r2SCAN run on orthorhombic MgGaAlO4 (Imma) finished: G-modulus = 113 GPa, Young's modulus E = 284 GPa
r2SCAN+U run on trigonal BaCu14O8 (P3121) finished: G-modulus = 6 GPa, Young's modulus E = 18 GPa
HSEsol run on Rh2SiAsPTe (P21) finished: theoretical direct band gap = 1.04 eV, theoretical electronic band gap E_g with SOC included = 0.92 eV, calculated density = 7.57 g/cm^3, signed distance to the hull of all other phases (positive above) = 68 meV per atom
PBEsol run on monoclinic V4Mo2C5 (C2/m) finished: E_form = -0.45 eV atom⁻¹
r2SCAN run on tetragonal BaOs2B2 (I4/mmm) finished: net spin moment = 0.00 μ_B/atom
r2SCAN run on tetragonal TaW4SiB2 (I4/mcm) (remark: with spin-orbit coupling) finished: signed distance to the hull of all other phases (positive above) = 31 meV per atom
r2SCAN run on Ni8Pt (Immm), (101) surface finished: work function Φ = 4.52 eV
r2SCAN+U run on tetragonal V4W5O25 (I-4) finished: high-frequency dielectric constant ε_∞ = 5.48, min. optical phonon freq. = -58 cm^-1, highest zone-centre vibrational frequency including the LO shift = 1068 cm^-1, maximum refractive index n over all polarization directions = 2.34, maximum principal value of the tungsten Born effective charge tensor = 11.96 e
r2SCAN run on Ba3Sc2O6 (I4/mmm) finished: pressure coefficient of the highest zone-center phonon frequency = 3.24 cm⁻¹ per GPa, mode Grüneisen parameter of the highest-frequency zone-center phonon = 0.52, dω/dP of the highest-frequency Raman mode = 3.24 cm⁻¹ per GPa, minimum Grüneisen parameter of zone-center modes above 50 cm⁻¹ = 0.35, hydrostatic bulk modulus = 102 GPa, highest zone-centre vibrational wavenumber excluding the longitudinal-optical (LO) shift = 637 cm^-1
r2SCAN run on tetragonal Sc11ZrO16 (I4/mmm) finished: minimum plasma frequency over polarization directions = 2.35 eV, plasma frequency anisotropy ω_p,mid/ω_p,max along the principal axes = 1, solar absorptance α_s (flat surface) = 38 %, daylight transmittance at a film thickness of 10 nm = 90 %, quasi-static Q_LSPR (−ε_1/ε_2) at 633 nm = 3.03, power reflection coefficient at 633 nm = 74 %
r2SCAN+rVV10 run on cubic CsCuTeS3 (P213) finished: average volume per atom = 31.1 Å^3/atom
r2SCAN run on cubic Sc3AgO (Pm-3m) finished: bulk modulus = 110 GPa
r2SCAN run on rhombohedral AgScSe2 (R-3m) finished: E_form = -1.24 eV atom⁻¹
HSE06 run on tetragonal Au2InAlTe4 (I-4) finished: theoretical E_g = 0.57 eV
HSE06+D3 run on ThOsSe2S (Pnma) finished: theoretical E_g = 0.66 eV
r2SCAN run on (100) orthorhombic CuInP4 surface (F222) finished: specific surface energy = 0.61 J m⁻²
r2SCAN+rVV10 run on rhombohedral Th2SCl2 (R-3m) finished: bulk modulus = 39 GPa
r2SCAN+rVV10 run on (100) cubic Si3(BO3)4 surface (F-43c) finished: specific surface energy = 0.85 J m⁻²
r2SCAN run on rhombohedral MgTi3N4 (R-3m), spin-orbit: if heavy finished: ρ(300 K) for 8 nm × 8 nm wire (r2SCAN, SOC-corrected where applicable) = 70.4 μΩ-cm
r2SCAN run on Tb2MnVO8 (I-4m2) (remark: 4f levels left out) finished: theoretical direct band gap = 1.69 eV, theoretical electronic band gap E_g with SOC included = 1.60 eV
r2SCAN+U run on orthorhombic MnVSiO4 (Imma), temperature: 300 (remark: without scattering by spins) finished: phonon thermal conductivity κ_ph in the direction where it is highest, from the Boltzmann equation with r2SCAN+U at 300 K = 15.76 W m-1 K-1, κ_l,avg (300 K, isotopically pure, BTE, r²SCAN+U) = 14.58 W m-1 K-1, κ_L along a at 300 K (BTE, r2SCAN+U) = 15.76 W m-1 K-1, b-axis κ_L at 300 K from the phonon BTE with r2SCAN+U = 15.04 W m-1 K-1, phonon thermal conductivity in the c direction at 300 K from the BTE with r2SCAN+U force constants = 12.90 W m-1 K-1
HSE06+D3 run on orthorhombic HfSnS3 (Pnma) finished: average volume per atom = 22.4 Å^3/atom [experimental value: volume 23.42 Å³/atom (diffraction)]
r2SCAN run on cubic CsBaYWO6 (F-43m) finished: net spin moment = 0.00 μ_B/atom
strained cells' stresses (r2SCAN) run on orthorhombic Cs2BiVO6 (Pnma), temperature: 900, bands: hse06, carriers: electrons, doping: 19 finished: longitudinal modulus used as AMSET input = 51 GPa
r2SCAN run on tetragonal Cu4Be10AuGa5S20 (I-4) finished: E_form = -0.92 eV atom⁻¹
r2SCAN run on trigonal LiCaCuSiS4 (P31) finished: high-frequency dielectric constant ε_∞ = 5.14, lowest zone-centre optical mode frequency = 45 cm^-1, highest zone-centre vibrational frequency including the LO shift = 565 cm^-1
r2SCAN with the coupling to phonons run on monoclinic Cs7Ag4 (C2/m), spin-orbit: if heavy finished: linear specific heat coefficient γ_el (r2SCAN, incl. any SOC correction) = 21.49 mJ/(mol K²)
strained cells' stresses (r2SCAN+rVV10) run on cubic PbPtS (P213), temperature: 600, bands: hse06, carriers: holes, doping: 19 finished: longitudinal modulus used as AMSET input = 192 GPa
r2SCAN+rVV10 run on orthorhombic CsInBr4 (Pnma) finished: E_form = -1.38 eV atom⁻¹
PBEsol run on Ta2VRe2 (P4/mmm) finished: phonon contribution to the resistivity at T = 300 K along the best-conducting axis, including spin-orbit effects = 4.95 μΩ-cm, resistivity anisotropy ρ_max/ρ_min with SOC = 1.98, phonon contribution to the resistivity at 77 K (Ziman formula, spin-orbit effects included) = 0.71 μΩ-cm, temperature coefficient of resistivity (TCR) due to electron-phonon scattering at 300 K, including spin-orbit interaction = 0.381 % per K, Drude scattering time τ at 300 K (with SOC) = 37.5 fs, PBEsol plasma energy including spin-orbit coupling = 4.69 eV
HSE06 run on tetragonal Be2PoTe (P-4m2) finished: theoretical E_g = 2.07 eV
r2SCAN run on hexagonal NaI (sodium iodide) (P63/mmc) finished: G-modulus = 10 GPa, Young's modulus E = 24 GPa [experimental value: NaI (Fm-3m): shear modulus 8.4 GPa, Young's modulus 22 GPa]